Computed values

According to HISS, Zn₇S₅Te₂ (Cm) has a computed largest energy gap near the Fermi level of 2.332 eV and a computed HOMO-LUMO energy gap ΔE_HL of 2.332 eV.
At the M06-HF level, a neutral O interstitial in Ba2MgF6 (P-3m1) (27-atom cell) shows a computed largest energy gap near the Fermi level of 15.95 eV and a computed HOMO-LUMO energy gap ΔE_HL of 15.95 eV.
According to HSE12s, Ni at the Zn position (Ni(Zn)) (site 1 of 4) in ordered Mg₀.₁₂₅Zn₀.₈₇₅O (C2/m) (1 out of 21) has a computed largest energy gap near the Fermi level of 3.495 eV, a computed HOMO-LUMO energy gap ΔE_HL of 3.495 eV, a total spin moment per cell of 2 μB and a largest on-site spin moment of 1.765 μB.
According to HSE, RuAl2 (I4/mmm) has a computed largest energy gap near the Fermi level of 0.478 eV and a computed HOMO-LUMO energy gap ΔE_HL of 0.478 eV. In experiments on RuAl2 (Fddd), the band gap is 0.3 eV (polycrystal, 95% dense, Arrhenius fit of resistivity above 500 K).
According to HISS+SOC, a neutral S-on-Te antisite (S(Te)) (site 2 of 3) in In₈Te₃Se₄S (P3m1) (periodic cell with 48 atoms) has a computed largest energy gap near the Fermi level of 0.981 eV and a computed HOMO-LUMO energy gap ΔE_HL of 0.981 eV.
According to vdW-DF-cx, Ga substituting for Ni in Mg4NiO5 (C2/m) (1 in 5) has a computed largest energy gap near the Fermi level of 1.046 eV and a computed HOMO-LUMO energy gap ΔE_HL of 0.000 eV.
According to TM, Au substituting for Ga in wurtzite GaN (P63mc) (12.5% Au) has a computed largest energy gap near the Fermi level of 0.792 eV and a computed HOMO-LUMO energy gap ΔE_HL of 0.000 eV. Measurements on undoped GaN (P63mc) find a band gap of 3.3 eV (0 K, direct).
According to CAM-B3LYP, Au at the Mg position (Au(Mg)) in trirutile MgBi₂O₆ (1 out of 4) (remark: doubtful: the moment doesn't fit the electron count, so bands are partly filled on this k-mesh) has a computed largest energy gap near the Fermi level of 0.882 eV, a computed HOMO-LUMO energy gap ΔE_HL of 0.000 eV, a total spin moment per cell of 1.25 μB and a largest on-site spin moment of 0.608 μB. Experimentally, undoped MgBi2O6 (P42/mnm) has an optical gap of 1.61 eV (diffuse reflectance).
According to HSE, In substituting for Hg in Cs2HgSnTe4 (I-42m) (1 in 4) has a computed largest energy gap near the Fermi level of 1.252 eV and a computed HOMO-LUMO energy gap ΔE_HL of 0.000 eV.
At the TASK level, Ga₄AlAsSb₄ (Imm2) shows a computed largest energy gap near the Fermi level of 0.961 eV and a computed HOMO-LUMO energy gap ΔE_HL of 0.961 eV.
According to mBEEF, the potassium tantalum niobium oxide K₂TaNbO₆ (Imm2) has a computed largest energy gap near the Fermi level of 2.469 eV and a computed HOMO-LUMO energy gap ΔE_HL of 2.469 eV. When KTa0.5Nb0.5O3 (alloy) is measured, the band gap is 3.6 eV.
According to TASK, Ti4Pt4GeSi3 (I-42m) has a computed largest energy gap near the Fermi level of 1.205 eV and a computed HOMO-LUMO energy gap ΔE_HL of 1.205 eV.
According to HSE, the barium zinc oxide Ba₂ZnO₃ (C2/c) has a computed largest energy gap near the Fermi level of 4.437 eV and a computed HOMO-LUMO energy gap ΔE_HL of 4.437 eV.
According to CAM-B3LYP, a neutral K vacancy (V(K)) (8-fold site) in potassium lead fluoride K₄PbF₆ (R3̄c) (periodic cell with 44 atoms) has a computed largest energy gap near the Fermi level of 5.732 eV and a total spin moment per cell of 1 μB.
According to HSEsol, a neutral O vacancy (next to 6 Zn) in MgZn5O6 (C2/m) (36-atom cell) has a computed largest energy gap near the Fermi level of 2.250 eV and a computed HOMO-LUMO energy gap ΔE_HL of 2.250 eV.
At the HISS level, a neutral N vacancy (site 1 of 2) in Sr3VN3 (Cmcm) (28-atom cell) (remark: doubtful) shows a computed largest energy gap near the Fermi level of 0.891 eV.